Calculated properties

Formula	Symmetry	Case	Theory	Remark	Result	experiment
GaSb (gallium antimonide)	-	uniaxial strain ∥ [110]: +1.5%	DFT-LDA	-	volume 28 Å³/atom	-
GeSi2	Imma	at a pressure of 1.5 GPa	PET-OMat-S (machine-learned potential)	without LO-TO splitting	highest zone-center phonon frequency 499 cm-1	-
NiAs-type MoN	P63/mmc	-	DFT (PBEsol)	-	density of states within about 0.2 eV of the Fermi level 0.456 states/eV per atom; mean Fermi velocity 7.083 10⁵ m/s	-
TiTaC2	R-3m	-	SevenNet-0 (machine-learned potential)	-	volume 11 Å³/atom	-
ZnSrAsI	Pmm2	-	DFT (PBEsol)	-	lattice constant a 4.328 Å; lattice constant b 5.118 Å; lattice constant c 6.705 Å; density 3.967 g/cm³; mean distance to the nearest neighbour 2.721 Å	-
TeSO6	R-3	at a pressure of 1.5 GPa	DFT (PBE)	-	theoretical band gap 1.5 eV	-
PAs	R3m	-	r2SCAN meta-GGA	-	theoretical band gap 0.0 eV	P0.5As0.5 (alloy, Cmce): band gap = 0.26 eV (absorption edge from polarised infrared reflection)
Mg4TeSe3	R3m	-	MACE-MPA-0 (machine-learned potential)	-	volume 29 Å³/atom	-
zirconium tantalum niobium nitride ZrTa3Nb4N8	P3m1	biaxially strained by +1% in the (0001) plane	LAK	-	density of states within about 0.4 eV of the Fermi level 0.223 states/eV per atom	-
SnSi3Ge4	Cm	biaxially strained by -1.5% in the (100) plane	r2SCAN meta-GGA	-	longest distance from Ge to its first shell of neighbours 2.588 Å; strain normal to the (100) plane 0.465 %	-
Mo2SSe2Te	P3m1	-	r²SCAN+D3(BJ)	-	formation energy -0.7 eV/atom	-
HfSSe	P3m1	applied [1-100]–[11-20] shear of +4.5%	HSE06 hybrid DFT	-	theoretical smallest direct gap 2.050 eV	-
Mn6InZnN2	P4/mmm	-	SevenNet-0 (machine-learned potential)	-	volume 12 Å³/atom	-
iron cobalt boride FeCoB2	Pmc2_1	uniaxial strain ∥ [001]: +1.6%	DFT (PBE)	-	lattice constant a 2.987 Å; lattice constant b 3.934 Å; lattice constant c 5.376 Å; density 7.170 g/cm³; mean distance to the nearest neighbour 1.955 Å; shortest distance from Co to its first shell of neighbours 2.094 Å	-
cadmium mercury selenide Cd4HgSe5	P6_3mc	-	MACE-MPA-0+D3(BJ) (machine-learned potential)	-	shear modulus (Hill average) 11.21 GPa; Young's modulus (Hill average) 31.00 GPa; energy relative to the P3m1 order with 20% unlike pairs 0.075 meV/atom; Poisson's ratio (Hill average) 0.383; longitudinal speed of sound in a polycrystal 3.145 km/s; transverse speed of sound in a polycrystal 1.371 km/s	-
W3HfGe2Si6	Cm	-	PET-MAD-S 1.6 (machine-learned potential)	-	shear modulus (Hill average) 140.2 GPa; Young's modulus (Hill average) 330.5 GPa	-